DFT results

At the HSE06 level, GeZr3SnO10 in R3m (remark: doubtful: it includes the strain energy of another functional's geometry) shows a heat of formation of -2.62 eV/atom. At the GW (G0W0 from PBE) level, CsCdN3O6 in R3 shows a computed E<sub>g</sub> (direct) of 5.109 eV. At the LDA level, La3Cu2Sn4 in C2/m shows a DOS within ~0.2 eV of E<sub>F</sub> of 0.425 states/eV per atom. At the r2SCAN level, Nb6WSi in Pm-3 shows a heat of formation of -0.21 eV/atom. At the MACE-MPA-0 (machine-learned potential) level, Pd4Zn3Al in I4/mmm (remark: doubtful: it relaxed to a cell whose proportions differ from the given one's by over 8%; without LO-TO splitting) shows a top zone-centre optical mode of 251 cm⁻¹. According to PBEsol+D3(BJ), Sn<sub>3</sub>Pb<sub>5</sub>O<sub>8</sub> in No. 107 has an electron effective mass of 0.33 m_0. At the PBEsol level, V<sub>6</sub>WFe in No. 38 shows an a of 4.163 Å, a lattice parameter b of 5.923 Å, a c-axis lattice parameter of 8.317 Å, a density of 8.832 g/cc and a mean NN distance of 2.534 Å. At the PBEsol level, Hf<sub>4</sub>NiAs in No. 124 shows a DOS within ~0.4 eV of E<sub>F</sub> of 0.845 states/eV per atom, an isotropic shear modulus μ (Hill approximation) of 59.47 GPa, a VRH Young's modulus of 156.6 GPa, a stiffness matrix element C11 of 232.1 GPa, a stiffness matrix element C12 of 115.3 GPa and a stiffness matrix element C13 of 93.25 GPa. At the HSE06+D3 level, In2GaSe2S in P3m1 (at 1.5 GPa) shows a computed E<sub>g</sub> (direct) of 1.396 eV and a hole eff. mass (directional harmonic avg.) of 0.295 m_0. According to r2SCAN, VRuNiPt in Pmmm has a DOS within ~0.2 eV of E<sub>F</sub> of 0.943 states/eV per atom and an average v<sub>F</sub> of 2.772 10⁵ m/s. According to PET-OMat-S (machine-learned potential), nickel orthosilicate in No. 227 has a volume of 9.6 Å³/atom. As measured, it has a volume of 9.30 Å³/atom (293 K, diffraction). According to SCAN, SrZrWO6 in P312 (remark: doubtful: it includes the strain energy of another functional's geometry) has a heat of formation of -3.11 eV/atom. According to r2SCAN, Sn3SeTe2 in C2/c has a computed bandgap energy of 0.00 eV. At the PET-OMat-S (machine-learned potential) level, WCrCo<sub>6</sub> in No. 25 shows an isotropic shear modulus μ (Hill approximation) of 124.7 GPa, a VRH Young's modulus of 313.7 GPa, a highest phonon frequency at q = 0 for the cell used in the calculation of 323.8 cm⁻¹, a ν<sub>H</sub> of 0.258, a polycrystalline longitudinal sound velocity of 5.901 km s⁻¹ and a polycrystalline shear wave velocity of 3.369 km s⁻¹. According to LDA, TiRuAl3 in P3m1 has a reflectance at 589 nm of 52.04 %, an optical constant n at 589 nm of 3.175, an absorption index k at 589 nm of 3.008, an optical constant n at 193 nm of 1.492 and an absorption index k at 193 nm of 2.464. According to LDA, V<sub>2</sub>Ni<sub>3</sub> in No. 139 has a DOS within ~0.2 eV of E<sub>F</sub> of 1.020 states/eV per atom. At the optB88-vdW level, Nb3WMo3 in Fmm2 shows a DOS within ~0.2 eV of E<sub>F</sub> of 0.617 states/eV per atom. According to r2SCAN, V<sub>10</sub>Ru in No. 12 (-2% (001) biaxial strain) has a maximum first-shell bond length around vanadium of 2.670 Å and a strain along the (001) plane normal of 2.947 %. According to PBEsol, GaAl3P2Sb2 in Amm2 has a heat of formation of -0.26 eV/atom. At the r2SCAN level, Ru<sub>2</sub>CuAl<sub>6</sub> in No. 12 shows a DOS within ~0.2 eV of E<sub>F</sub> of 0.188 states/eV per atom. At the PET-MAD-S 1.6 (machine-learned potential) level, MgCu2-type ScNi<sub>2</sub> shows a lowest optical-branch frequency at the BZ center (negative for an imaginary mode) of 122.6 cm⁻¹. At the MEAM (force field) level, CoPt<sub>2</sub> in No. 139 shows a volume of 14.0 Å³/atom. At the HSE12s level, Hf<sub>3</sub>Pd<sub>2</sub>Al<sub>3</sub> in No. 189 (-3% strain along [1-100], no Poisson relaxation) shows a DOS within ~0.2 eV of E<sub>F</sub> of 0.442 states/eV per atom, a strain-induced change in total energy of 10.53 meV per atom and a σ (uniaxial, tension positive) of -6.338 GPa. According to LDA, Rb<sub>2</sub>LiAlH<sub>6</sub> in No. 225 has an electron effective mass of 0.46 m_0.